## Sn3PO4F3 (space group No. 146), +1% equibiaxial strain in (0001)
revTPSS results
average electron effective mass: 0.84 mₑ

## CuGaS2 (space group No. 166), -1.5% equibiaxial strain in (0001)
PBEsol results
cell volume per atom: 14.9 Å³/atom
expt.: unstrained CuGaS2 (I-42d): volume 18.72 Å³/atom (diffraction)